First-principles data

[PBE] rhombohedral dicalcium nitride [No. 166]: formation energy = -0.75 eV per atom
[B3LYP] orthorhombic CdYCsSe3 [No. 63], geometry from r2SCAN plus rVV10 nonlocal correlation: theoretical least direct gap = 3.47 eV; vs experiment: optical gap = 2.54 eV (for light along the 11.1 Å axis, at an unstated temperature, by optical absorption, on a single crystal)
[vdW-DF2] C15 Mo2Hf: formation energy = -0.15 eV per atom; vs experiment: formation enthalpy = -19.2 kJ/mol (powder, high-temperature direct synthesis calorimetry)
[r²SCANh] kamiokite (Mo3Fe2O8), geometry: r2SCAN+U: theoretical band gap = 1.29 eV; vs experiment: band gap = 1.0 eV (polar hexagonal A2Mo3O8 (kamiokite type), single crystal, optical transmittance)
[BLYP] hexagonal chromium monohydride: magnetic moment = 0.00 μB per atom
[optB88-vdW] rock-salt europium selenide [No. 225]: elastic constant C33 = 127 GPa, elastic constant C44 = 22.4 GPa, elastic constant C66 = 22.4 GPa; vs experiment: C44 = 22.8 GPa (NaCl type, single crystal)
[PET-MAD, Reuss's bound at 300 K, on a structure that the potential relaxed and DFT didn't] hexagonal close-packed osmium: bulk modulus = 341 GPa; vs experiment: bulk modulus = 426 GPa
[r²SCAN0] wurtz-kesterite SnZnLi2Se4: formation energy = -1.03 eV per atom
[vdW-DF3-opt2] orthorhombic CuSe3Br [No. 53]: elastic constant C33 = 64.9 GPa, elastic constant C44 = 15.5 GPa, elastic constant C66 = 10.9 GPa
[B3LYP] CsCl-type cesium auride [No. 221], structure relaxed at the r²SCAN level: theoretical band gap = 1.82 eV; vs experiment: optical gap = 2.6 eV (CsCl type, 298 K)
[revPBE] rhombohedral indium fluoride [No. 167]: theoretical least direct gap = 3.85 eV; vs experiment: band gap = 8.2 eV
[PBE+D3] orthorhombic germanium monosulfide [No. 62] (remark: D3 may have made this false): volume = 21.4 Å³ per atom; vs experiment: volume = 20.48 Å³/atom (diffraction)
[G0W0 from HSE06] cubic BaSnO3 [Pm-3m], on the r2SCAN structure: theoretical band gap = 3.42 eV; vs experiment: band gap = 3.1 eV (perovskite)
[r²SCAN+U] perovskite europium manganite: isotropic shear modulus = 77.8 GPa, isotropic Young's modulus = 204 GPa, isotropic Poisson's ratio = 0.308, elastic constant C11 = 238 GPa, elastic constant C12 = 131 GPa, elastic constant C13 = 119 GPa
[HSE06] layered perovskite strontium pyroniobate [No. 36]: static dielectric constant = 55.3; vs experiment: static permittivity = 42 (at 100 kHz)
[BEEF-vdW] pyrochlore Y2Ti2O7 [Fd-3m]: volume = 12.0 Å³ per atom; vs experiment: volume = 11.70 Å³/atom (293 K, diffraction)